Calculated properties

r2SCAN+rVV10 with HSE06 band edges gives an antimony-on-aluminum antisite defect (Sb_Al) in indium aluminum antimonide (InAlSb2) [I-42d, No. 122] a ZPL energy for hole capture by the 0 charge state of 0.81 eV and a lattice relaxation energy for hole capture by the 0 charge state of 0.80 eV.

r2SCAN with HSE06 band edges gives a nitrogen-for-sulfur substitution (N_S) in barium platinum sulfide (BaPt2S3) [P41212, No. 92] (under growth conditions most conducive to the defect, on the 4a site at (0.74, 0.74, 0)) a ΔEf(q = -1) with the Fermi energy at the VBM of 3.47 eV.

DFT (r2SCAN) predicts that the (110) facet of calcium zinc oxide (CaZnO2) [Pna21, No. 33] (terminated by O over Zn, O and Ca, from the bulk band edges) has an electron affinity (EA) of 2.3 eV.

DD-RSH-CAM predicts that hydrogen in an interstitial position (H_i) in strontium thorium bromide (SrThBr6) [Pmma, No. 51] has a trap level Et − Ev (−/+) of 2.92 eV and a trap depth Ec − Et (−/+) of 1.91 eV.

r2SCAN+rVV10 with HSE06 band edges gives an erbium-for-magnesium substitution (Er_Mg) in Mg4Se3S [Pmn21, No. 31] (Wyck. 4b, frac. coords. 0.24 0.67 0.0) (remark: further charges may be stable) an emission FWHM at 300 K for hole capture in charge state 0 of 0.54 eV.

hybrid DFT (HSE06) gives hydrogen diffusing interstitially in zinc-blende ZnS (singly negative) (remark: this method missed its lab check) a migration barrier in all three dimensions of 1.09 eV.

DFT (r2SCAN) gives the (11-20) facet of barium silver bismuth oxide (Ba3AgBiO6) [R-3c, No. 167] (terminated by Ba2O2 over Ba, from the bulk band edges) an electron affinity (EA) of 1.9 eV.

DFT (r2SCAN) predicts that the (10-10) surface of La5Si3O13 [P63/m] (ending in half a plane of O over La, from the bulk band edges) has an ionization potential (IP) of 2.1 eV.

DFT (r2SCAN) gives CaGe4O9 (100) [C2, No. 5] (terminated by O over Ge (out of GeO), O (out of GeO) and O) a position of filled surface states above the valence band edge of 1.10 eV and an isotropic part of the surface stress tensor (positive for tension) of -0.3 N/m.

r2SCAN+rVV10 gives the (110) surface of rock-salt LaS [Fm-3m] (ending in half a plane of LaS over LaS) a surface relaxation Δz of the outer La atoms (relative to the slab center, outward positive) of -0.28 Å and a surface relaxation Δz of the outer S atoms (relative to the slab center, outward positive) of 0.04 Å.

DD-RSH-CAM predicts that P on Si's site in BaSiO3 [P212121] has a trap level Et − Ev (−/+) of 6.83 eV and a trap depth Ec − Et (−/+) of 1.78 eV.

DFT (r2SCAN) predicts that intermetallic ScAg2In (110) [Fm-3m, No. 225] (terminated by ScAg2In over ScAg2In) has a work function φ of 4.2 eV.

hybrid DFT (HSE06) gives I on C's site in C [Fd-3m] a zero-phonon line for electron capture in charge state +2 of 3.35 eV, a Franck-Condon shift dFC for capture of an electron by a center of charge +2 of 0.41 eV, a ⟨ħω⟩ (e⁻ capture, initial q = +2) of 96 meV, a lower-bound Huang-Rhys factor for capture of an electron by the defect with charge +2 of 4.2, a classical activation energy for non-radiative electron capture by a centre of charge +2 of 5.27 eV and a photoluminescence peak energy for radiative recombination of a conduction-band electron with the defect in charge state +2 of 2.94 eV.

DFT (r2SCAN) gives cubic inverse perovskite Ca3SiO (100) (terminated by a half layer of Ca2O over CaSi, from the bulk band edges) (remark: The ionisation energy lies outside the usual range, so it may be wrong) an electron affinity (EA) of 1.4 eV.

r2SCAN+rVV10 with HSE06 band edges gives a lanthanum-for-barium substitution (La_Ba) in barium titanium antimonide (Ba4TiSb4) [P42/nmc, No. 137] a ZPL energy for hole capture by the 0 charge state of 0.76 eV, a lattice relaxation energy for hole capture by the 0 charge state of 0.19 eV, a mean phonon energy Eph for capture of a hole by the 0 charge state of 19 meV, a Huang–Rhys factor (lower bound) for hole capture in the 0 charge state of 10.1, a classical nonradiative hole-trapping barrier (defect charge 0 before capture) of 0.43 eV and an emission maximum assuming radiative hole capture by a center of charge 0 of 0.57 eV.

DFT (r2SCAN) predicts that intermetallic Co3Ga (110) [Fm-3m, No. 225] (terminated by Co3Ga over Co3Ga) has a surface relaxation Δz of the outer Co atoms (relative to the slab center, outward positive) of -0.07 Å and a surface relaxation Δz of the outer Ga atoms (relative to the slab center, outward positive) of 0.17 Å.

Experiment gives undoped W0.5Mo0.5S2 (alloy, P63/mmc) a band gap of 1.4 eV (photoluminescence at ambient conditions). hybrid DFT (HSE06) predicts that a randomly mixed alloy of W0.5Mo0.5S2 [P63/mmc, No. 194] has a calculated E_gap with SO coupling of 1.51 eV, a lowest direct bandgap Eg^dir at the computed k-points of 2.23 eV and a calculated bowing parameter b of the energy gap of 0.04 eV.

hybrid DFT (HSE06) gives a vacancy of La next to interstitial H in hexagonal La2O3 [P-3m1] a trap level Et − Ev (4−/2−) of 4.11 eV and a trap depth Ec − Et (4−/2−) of 1.19 eV.

DFT (r2SCAN) predicts that the (010) surface of Y4C5 [Pbam] (ending in C over Y, C and C and, on the other side, ending in Y over C and Y) has a mean E_surf of 1.60 J/m^2 and a mean tensile surface stress τ (in-plane average) of 0.8 N/m.

hybrid DFT (HSE06) gives a zirconium–magnesium defect pair (Zr_Al–Mg_Al) in alpha-Al2O3 [R-3c, No. 167] a binding energy Eb for p-type limit, EF = Ev (energy released on pairing) of -0.03 eV, a binding energy Eb for EF = Ev + Eg/2 (energy released on pairing) of 0.57 eV, a binding energy Eb for n-type limit, EF = Ec (energy released on pairing) of -0.41 eV and a binding energy Eb for neutral pair from neutral constituents (energy released on pairing) of 6.02 eV.

hybrid DFT (HSE06) gives an aluminum–aluminum defect pair (Al_Si–Al_Si) in 4H-SiC a binding energy Eb for p-type limit, EF = Ev (energy released on pairing) of 0.12 eV, a binding energy Eb for EF = Ev + Eg/2 (energy released on pairing) of -0.49 eV, a binding energy Eb for n-type limit, EF = Ec (energy released on pairing) of -0.49 eV and a binding energy Eb for neutral pair from neutral constituents (energy released on pairing) of 0.12 eV.

r2SCAN with HSE06 band edges predicts that Tb on Ba's site in Ba2MgB6O12 [R-3] (in the growth that favours it most) (remark: further charges may be stable) has a ΔEf(q = +1) with the Fermi energy at the VBM of -2.49 eV, a ΔEf(q = -1) with the Fermi energy at the VBM of 8.31 eV, a ΔEf(q = -2) with the Fermi energy at the VBM of 15.01 eV and a ΔEf(q = -3) with the Fermi energy at the VBM of 20.64 eV.

DFT (r2SCAN) gives a randomly mixed alloy of V0.25Mg0.75B2 [P6/mmm, No. 191] an energy of mixing of 32.6 meV atom⁻¹, a regular solution parameter Ω of 0.522 eV per shared site, a density of 3.24 g/cc and a V/V_Vegard − 1 of -1.0 %.

r2SCAN+rVV10 with HSE06 band edges predicts that a nitrogen-for-tellurium substitution (N_Te) in barium calcium telluride (BaCa5Te6) [C2/m, No. 12] (Wyckoff position 8j (0.24, 0.33, 0.74)) (remark: further charges may be stable) has a trap level Et − Ev (+/2+) of 0.23 eV, a trap depth Ec − Et (+/2+) of 2.02 eV, a trap level Et − Ev (−/+) of 0.46 eV and a trap depth Ec − Et (−/+) of 1.80 eV.